Formula & Symmetry & System & measured & Functional & Remark & Result \\
\hline
monoclinic TaPt$_2$Se$_6$ & C2/m, No. 12 & - & - & rev-vdW-DF2 & - & cell volume per atom 22.0 Å³/atom \\
Pb2BiNbO6 & Amm2 & -1% biaxial strain in the (010) plane & - & RPBE & doubtful: it relaxed to a cell whose proportions differ from the given one's by over 8% & m$_e$* 0.51 mₑ \\
orthorhombic TiMoCoAl & Pmmm, No. 47 & - & - & EAM (force field) & doubtful: it relaxed to a cell whose proportions differ from the given one's by over 8% & cell volume per atom 15.6 Å³/atom \\
hexagonal-diamond Ge & P63/mmc & -1.6% biaxial strain in the (10-10) plane & unstrained Ge (4-layer polytype, P63/mmc): highest zone-centre phonon = 299 cm⁻¹ (powder, Raman) & GFN1-xTB (tight binding) & without LO-TO splitting & highest optical phonon frequency at Γ 241 cm⁻¹ \\
monoclinic LaYTa$_2$O$_8$ & P2, No. 3 & - & - & MACE-MPA-0 (machine-learned potential) & - & Hill shear modulus 57.48 GPa; Young's modulus (Voigt–Reuss–Hill average) 150.0 GPa; Poisson's ratio ν$_H$ in the Hill approximation 0.304; longitudinal wave velocity of the polycrystalline aggregate 5.260 km s⁻¹; speed of sound (shear waves, polycrystal) 2.789 km s⁻¹; Debye temperature from elastic constants 390.3 K \\
monoclinic WMoTe$_4$ & P2$_1$/m, No. 11 & biaxial ε$_∥$ = +1.2%, (001) plane & - & rVV10 & - & a-axis lattice constant 6.465 Å; length of lattice vector b 3.604 Å; c-axis lattice parameter 13.97 Å; density ρ 8.066 g/cm3; mean nearest-neighbor separation 2.789 Å; minimum first-shell coordination distance d$_{min}$ of Te 2.743 Å \\
CrNbN2 & P-6m2 & - & - & GGA-PBE & - & electronic DOS in a window of about ±0.2 eV centered on the Fermi energy 0.641 states/eV per atom; Fermi-surface average of v$_F$ 2.365 10⁵ m/s; spin polarization P close to the Fermi level 40.94 %; maximum site-projected spin moment 0.552 Bohr magnetons \\
tetragonal AlInSb$_2$ & P$\bar{4}$m2, No. 115 & - & - & revPBE+D3(BJ) & - & calculated direct band gap 0.773 eV \\
NiO & Cmce & on the lattice of SnO & unstrained NiO (rock salt, Fm-3m): ordered moment = 2 μB (for Ni) & LDA & - & electronic DOS in a window of about ±0.4 eV centered on the Fermi energy 1.018 states/eV per atom; spin polarization P close to the Fermi level -90.67 %; maximum site-projected spin moment 1.446 Bohr magnetons \\
Sn2SiGe3 & Imm2 & -1% biaxial strain in the (001) plane & - & LDA & - & cell volume per atom 24.6 Å³/atom \\
rhombohedral Zn$_3$InScO$_6$ & R3m, No. 160 & keeping the Zn$_3$InAlO$_6$ lattice & - & GGA-PBEsol & - & mean nearest-neighbor separation 1.943 Å; average distance from the Sc site to its 5 nearest neighbors 1.962 Å \\
monoclinic Ge$_2$Si$_3$ & C2/m, No. 12 & biaxial ε$_∥$ = -2.4%, (001) plane & - & GGA-PBEsol & - & cell volume per atom 20.5 Å³/atom \\
monoclinic KBiZr$_2$O$_6$ & C2/m, No. 12 & - & - & HSE06@PBE & - & calculated bandgap 4.09 eV \\
monoclinic Ge$_2$BiSbTe$_5$ & Cm, No. 8 & - & - & PET-OMat-S (machine-learned potential) & - & formation energy per atom -0.10 eV atom⁻¹ \\
monoclinic CSiO$_4$ & P2$_1$, No. 4 & - & - & LDA+U & - & harmonic mean of the directional hole effective masses 2.485 mₑ \\
trigonal copper(I) gallium oxide & P3m1, No. 156 & at 6 gigapascals & CuGaO2 (R-3m) at ambient pressure: volume = 11.32 Å³/atom (diffraction) & SevenNet-l3i5 (machine-learned potential) & - & cell volume per atom 11.8 Å³/atom \\
tetragonal Sr$_2$CaRu$_3$O$_9$ & P4/mmm, No. 123 & - & - & r²SCAN+D3(BJ)-ATM & - & total magnetic moment per atom 0.42 μB/atom \\
tetragonal RuCoTiSi$_6$ & I4mm, No. 107 & - & - & GGA-PBEsol & - & electronic DOS in a window of about ±0.2 eV centered on the Fermi energy 0.442 states/eV per atom \\
monoclinic ZnSnAl$_4$O$_8$ & C2/m, No. 12 & biaxial ε$_∥$ = +1.5%, (001) plane & - & GGA-PBEsol & - & strain energy 3.872 meV/atom; mean biaxial stress (tension positive) 4.105 GPa \\
rhombohedral La$_2$TiScO$_6$ & R$\bar{3}$, No. 148 & - & - & GGA-PBE & - & cell volume per atom 13.0 Å³/atom \\
trigonal Li$_4$Fe$_2$SiGe & P$\bar{3}$m1, No. 164 & - & - & GGA-PBE & - & formation energy per atom -0.04 eV atom⁻¹ \\
orthorhombic Zr$_2$VN$_3$ & Immm, No. 71 & - & - & SevenNet-l3i5 (machine-learned potential) & - & cell volume per atom 11.2 Å³/atom \\
tetragonal indium zinc sulfide & I$\bar{4}$, No. 82 & - & - & GGA-PBEsol & - & static dielectric constant 9.9 \\
orthorhombic AuHO & Aem2, No. 39 & biaxial ε$_∥$ = -1.6%, (100) plane & - & PBE+D3(BJ) & - & calculated direct band gap 0.344 eV \\
CdZnPt2F12 & P-1 & -1.5% biaxial strain in the (001) plane & - & PBE+rVV10L & doubtful & harmonic mean of the directional hole effective masses 3.394 mₑ \\
molybdenum(IV) sulfide & - & sheet, +1.5% in-plane uniaxial strain perpendicular to the shortest lattice vector & - & WC & - & lowest q = 0 optical phonon frequency ν$_{opt}$ (minus sign if imaginary) 281.1 cm⁻¹ \\
orthorhombic TaNbN$_2$ & Imm2, No. 44 & - & - & GGA-PBE & doubtful & harmonic mean of the directional hole effective masses 0.162 mₑ \\
orthorhombic TaWRe & Amm2, No. 38 & - & - & r²SCAN & - & electronic DOS in a window of about ±0.2 eV centered on the Fermi energy 0.449 states/eV per atom \\
tetragonal CoCu & P4/nmm, No. 129 & - & - & PET-OMat-S (machine-learned potential) & - & Hill shear modulus 68.37 GPa; Young's modulus (Voigt–Reuss–Hill average) 179.8 GPa; second-order elastic constant C$_{11}$ 276.6 GPa; second-order elastic constant C$_{12}$ 75.67 GPa; second-order elastic constant C$_{13}$ 137.6 GPa; second-order elastic constant C$_{33}$ 204.9 GPa \\
cubic perovskite strontium titanium oxide & - & - & electron mass = 1.8 mₑ (roughly, a density-of-states mass, at light doping, below 9 K, from the electronic specific heat, on Nb-doped single crystals) & revTPSS & - & m$_e$* 0.56 mₑ \\
orthorhombic GaAlAsSb & Pmm2, No. 25 & - & - & GGA-PBEsol & doubtful: the gap is so narrow that the bands may be crossed or inverted & calculated bandgap 0.11 eV \\
trigonal YLuO$_3$ & P3m1, No. 156 & biaxial ε$_∥$ = -2%, (11$\bar{2}$0) plane & - & GGA-PBE & - & cell volume per atom 13.0 Å³/atom \\